According to GGA-PBE, RbPd₂P₂ (I4/mmm) has a heat of formation of -0.47 eV per atom.

According to r²SCAN, KNaMg₂H₆ (R32) has a volume of 11.9 Å^3/atom.

In experiments on PbCu2SiS4 (α, trigonal), the band gap is 1.69 eV. According to r²SCAN, PbCu₂SiS₄ (I4̄2m) has a calculated energy gap of 1.07 eV.

According to an estimate of Eu²⁺'s light (r²SCAN+U ΔSCF and a learned potential's force constants, scaled to measurement), SrS₂ (I4/mcm) has an estimated Eu²⁺ 5d–4f emission energy of 2.12 eV.

According to r²SCAN, LiSrPtSb (F4̄3m) has a volume of 21.0 Å^3/atom.

At the r²SCAN level, a (101̄2)-oriented surface of CaCuSi (P6₃/mmc) shows a surface energy per unit area of 0.97 J m⁻².

According to PBEsol, Si: the Si(001) surface with 1 B, 1 Cl and 2 H added, structure 3a66ed has an energy relative to the starting structure of -3.25 eV.

According to PBEsol, the TiN(001) surface with an additional 1 Al and 2 H (configuration 533273) has an energy relative to the starting structure of -6.24 eV.